Simulation summary

Y₂CuSi₃ (Fmmm) by r2SCAN => volume 18.7 Å³/atom
Ge₁₅TcTe₈Se₈ (P1) by r2SCAN => volume 25.6 Å³/atom
Ruddlesden-Popper Sr₂HfO₄ (I4/mmm) by r2SCAN+rVV10 => volume 15.1 Å³/atom
Co2FeGa (Fm-3m) by r2SCAN => volume 11.4 Å³/atom; vs experiment: volume 11.80 Å³/atom (diffraction)
Ca12Ni6Pt6BP12 (Pm), no spin by r2SCAN => volume 18.6 Å³/atom
Pd21Ge8 (I41/a) by r2SCAN => volume 15.0 Å³/atom
zircon-type NdVO₄ by r2SCAN => volume 14.5 Å³/atom; vs experiment: volume 14.39 Å³/atom (diffraction)
ScRu₂Sn (Fm3̄m) by r2SCAN+rVV10 => volume 16.1 Å³/atom
CaS₃ (P4̄2₁m) by r2SCAN => volume 20.5 Å³/atom
Hf₃₆RuSn₁₈P₁₇ (P3̄m1), ISPIN = 1 by r2SCAN => volume 20.6 Å³/atom
Sr2RhC2 (P-3m1) by r2SCAN => volume 21.0 Å³/atom
Bi12Ta3ReO28 (P1) by r2SCAN => volume 14.9 Å³/atom
Cs₈Sm₈TiGe₇Se₃₂ (P1) by HSEsol => volume 31.0 Å³/atom
CuAu-type MgIn by r2SCAN+rVV10 => volume 22.4 Å³/atom; vs experiment: volume 23.03 Å³/atom (diffraction)
La₃Mn₂Sb₃O₁₄ (R3̄m) by HSE06 => volume 13.3 Å³/atom
Gd₂Ni₂O₅ (P4/mmm) by r2SCAN+U => volume 11.5 Å³/atom
Y6Pd2C (C2/m) by HSE06 => volume 24.9 Å³/atom
K₂Sb₄S₇ (C2/c) by r2SCAN => volume 28.1 Å³/atom; vs experiment: volume 27.20 Å³/atom (diffraction)
Ti₄C₃N (R3̄m) by r2SCAN => volume 10.0 Å³/atom
YMn₂Si₂ (I4/mmm) by r2SCAN => volume 15.8 Å³/atom
Ca₃IrSn₃ (C2/m) by r2SCAN => volume 26.7 Å³/atom
ordered BeGe₀.₅Si₀.₅N₂ (Pc) by r2SCAN+rVV10 => volume 8.8 Å³/atom
BiTi₇Si₈O₂₈ (C2) by r2SCAN+U => volume 11.3 Å³/atom
Al₃₂C (P4̄3m), ISPIN = 1 by r2SCAN => volume 15.9 Å³/atom
LiNbO3-type FeScO₃ by r2SCAN => volume 10.8 Å³/atom
MnCoGa₂ (P4/mmm) by r2SCAN => volume 12.8 Å³/atom; vs experiment: MnCoGa2 (Fm-3m): volume 12.47 Å³/atom (diffraction)
Cs₂TaNiSe₄ (C2/c) by r2SCAN+rVV10 => volume 32.7 Å³/atom
Lu₃TaO₇ (C222₁) by HSE06 => volume 12.8 Å³/atom
Li₂CdO₂ (P3̄m1) by r2SCAN => volume 10.1 Å³/atom
Cs₂Zn₃S₄ (Ibam) by r2SCAN => volume 25.8 Å³/atom
MgTaPd₆ (P4/mmm) by r2SCAN => volume 15.2 Å³/atom
MgSb2O6 (P42/mnm) by HSE06 => volume 11.2 Å³/atom; vs experiment: volume 10.97 Å³/atom (diffraction)